DFT results

## wurtzite gallium phosphide in P6₃mc
LAK results
cell volume per atom: 21.0 Å^3/atom
measured: GaP (F-43m): volume 20.24 Å³/atom (diffraction)

## AlO₆Y₃ in Cm
DFT-PBEsol results
theoretical direct gap E_g,dir: 3.470 eV

## NbAs₂ (niobium diarsenide) in I4/mmm
DFT-PBEsol results
Debye temperature Θ_D from the average sound velocity: 453.5 K

## wurtzite ZnTe in P63mc
Stillinger-Weber (force field) results
remark: without LO-TO splitting
maximum zone-center phonon frequency (no LO-TO splitting): 280 cm-1
measured: ZnTe (F-43m): highest zone-centre phonon 176.8 cm⁻¹ (inelastic neutron scattering at room temperature)